Simulation summary

compound & symmetry & system & functional & theoretical minimum vertical band gap [eV] & measured \\
\hline
t-ZrO$_2$ & - & (100) facet, 10.8 Å thick & PBE & 3.292 & ZrO2 (tetragonal, P42/nmc): smallest direct gap 5.87 eV (film, nanostructure, 5 nm layers in Al2O3 nanolaminate, Al2O3 absorption subtracted, optical transmission and reflection) \\
In$_3$P$_2$As & #44 & (010) facet, 6.4 Å thick & MS2 & 1.176 & - \\
2H-WSSe & P63mc & sheet, 2 layers & rev-vdW-DF2 & 1.161 & WSSe (alloy, P63/mmc): optical gap 1.77 eV (1 layer, micro-photoluminescence peak) \\
SnSi2 & C2/m & - & GLLB-SC & 0.991 & - \\
LiScTe$_2$ & #160 & (11-20) facet, 4.6 Å thick & HSE06 & 2.626 & - \\
BC$_2$N & #17 & (110) facet, 12.8 Å thick & PBEsol & 0.290 & - \\
ordered GaP$_{0.5}$Sb$_{0.5}$ & #160 & (11-20) facet, 6.2 Å thick & PBE & 0.376 & - \\
InAlS3 & R3c & (11-20) surface, 6.3 Å film & PBE0@PBE & 2.948 & - \\